formula; symmetry; case; measured; functional; remark; formation energy per atom [eV/atom]
ordered Mg0.4Zn0.6Se0.2S0.2Te0.6; C222_1, no. 20; -; -; r2SCAN; -; -0.84
PtPdAgIn; Pmmm, no. 47; -; -; RPA@r2SCAN; -; -0.41
YAg3Sb2; P-3m1; -; -; HSE06; doubtful: it includes the strain energy of another functional's geometry; -0.43
Rb2NbI6; Fm-3m; -; -; rSCAN; -; -1.22
CaIn2GeO6; R3; R3 order with 60% unlike pairs; -; r2SCAN-L; doubtful: it includes the strain energy of another functional's geometry; -1.99
Fe4Pt; I4/m, no. 87; -; -; PBEsol; -; -0.05
AlB2-type MgB2; -; -; formation enthalpy = -55.66 kJ/mol, or -0.1923 eV/atom (calorimetry); HSE06; doubtful: it includes the strain energy of another functional's geometry; -0.13
TaNb2W4Ti; R-3m, no. 166; -; -; BLYP; doubtful: it includes the strain energy of another functional's geometry; -0.03
PuPd; Pnma, no. 62; -; -; PBEsol; doubtful; -0.50
Pt2NiCoAl6; P3m1, no. 156; -; -; MACE-MPA-0 (machine-learned potential); -; -0.75
Ga3Al3As2Sb4; P3m1, no. 156; -; -; PBEsol; -; -0.14
Cu2ZnTiS2Se2; Fmm2, no. 42; -; -; BEEF-vdW; -; -0.70
ScSnF5; Immm, no. 71; -; -; HSE06; doubtful: it includes the strain energy of another functional's geometry; -3.32
In5BAs4Sb2; P3m1; -; -; r2SCAN+SOC; -; -0.05
CuAg2N; C2/m, no. 12; -; -; PBEsol; -; 0.61
Ni2Cu4Al9; P-3m1, no. 164; -; -; HSE06; doubtful: it includes the strain energy of another functional's geometry; -0.37
CoAl2TeO8; Cmmm, no. 65; -; -; PBEsol; -; -1.91
PtSnMoSe6; P3m1, no. 156; -; -; HSE06; doubtful: it includes the strain energy of another functional's geometry; -0.35
Sc4In2GaN7; I4mm, no. 107; -; -; PET-OMAD-S (machine-learned potential); -; -1.13
PbHgS2; P3m1, no. 156; -; -; WC; -; -0.43
GaSb3S2Se2Te2; Cm, no. 8; -; -; PET-MAD-S 1.6 (machine-learned potential); doubtful: it includes the strain energy of another functional's geometry; -0.28
SrTiO3; I4/m, no. 87; -; SrTiO3 (perovskite, Pm-3m): formation enthalpy = -1653 kJ/mol (galvanic cell measurements); r2SCAN; -; -3.32
SrAu4As4; I4/m; -; -; PBEsol; -; -0.26
PdAs2F12; P-1, no. 2; -; -; rev-vdW-DF2; -; -1.81